Hg2ZnO3 (Cmc21) | r²SCAN | E_f: -0.70 eV/atom
Hg2CdSe3 (Imm2) | HSE | E_f: -0.46 eV/atom
Cd2In2O5 (No. 160) | r²SCAN | E_f: -1.50 eV/atom
KAg2AsO4 (No. 121) | r²SCAN | E_f: -1.15 eV/atom
Hg3Te2S (No. 44) | r²SCAN+rVV10 | E_f: -0.16 eV/atom
CdAsP (No. 24) | r²SCAN+rVV10 | E_f: -0.13 eV/atom
Sc6Ni2In (No. 71) | r²SCAN | E_f: -0.39 eV/atom
Ca2GeO4 (Pnma) | r²SCAN | E_f: -2.80 eV/atom
Mg2Zn3TeS4 (No. 119) | HSE | E_f: -1.05 eV/atom
Cs2ZnI4 (Pnma) | r²SCAN | E_f: -1.37 eV/atom
Na2Tl3Bi (C2/m) | r²SCAN+rVV10 | E_f: -0.21 eV/atom
RbCo3O6 (No. 12) | HSE | E_f: -1.23 eV/atom
Bi3RuO7 (No. 20) | r²SCAN | E_f: -1.24 eV/atom
alpha-AgGaO2 (R-3m) | r²SCANh | E_f: -1.43 eV/atom
Sr2LaSi4 (No. 71) | r²SCAN | E_f: -0.59 eV/atom
BaU2O7 (I41/amd) | r²SCAN | E_f: -3.38 eV/atom [observed: formation enthalpy = -3237.2 kJ/mol (298.15 K, solution calorimetry)]
NdFeGe2 (No. 11) | DFT-LDA | E_f: -0.62 eV/atom
Hf3ZnSi3 (No. 12) | r²SCAN | E_f: -0.68 eV/atom
CuInTeS (No. 9) | r²SCAN | E_f: -0.48 eV/atom
Sr2Cu2HfSe5 (No. 12) | r²SCAN | E_f: -1.46 eV/atom
Ba3P14 (P21/c) | r²SCAN | E_f: -0.63 eV/atom
Sc4ZrN5 (No. 71) | r²SCAN | E_f: -2.17 eV/atom
YGeO (P4/nmm) | r²SCAN | E_f: -2.29 eV/atom
CoAsS (No. 31) | r²SCAN | E_f: -0.48 eV/atom
β-MoB (No. 63) | r²SCAN | E_f: -0.52 eV/atom [observed: MoB (I41/amd): formation enthalpy = -103.9 kJ/mol (powder, 298 K)]
V2O5 (No. 62) | r²SCAN+rVV10 | E_f: -2.50 eV/atom [observed: V2O5 (Pmmn): formation enthalpy = -373 kcal/mol (298 K)]
Pb2OSe (No. 59) | r²SCAN | E_f: -0.89 eV/atom
Nb13Pd3 (No. 166) | r²SCAN | E_f: -0.11 eV/atom
NaSn2As2 (R-3m) | r²SCAN+rVV10 | E_f: -0.33 eV/atom
AgHg2BSe4 (No. 31) | r²SCANh | E_f: -0.23 eV/atom
Ca3RuO6 (No. 148) | r²SCAN | E_f: -2.41 eV/atom
jeppeite (K2Ti6O13) | r²SCAN | E_f: -3.20 eV/atom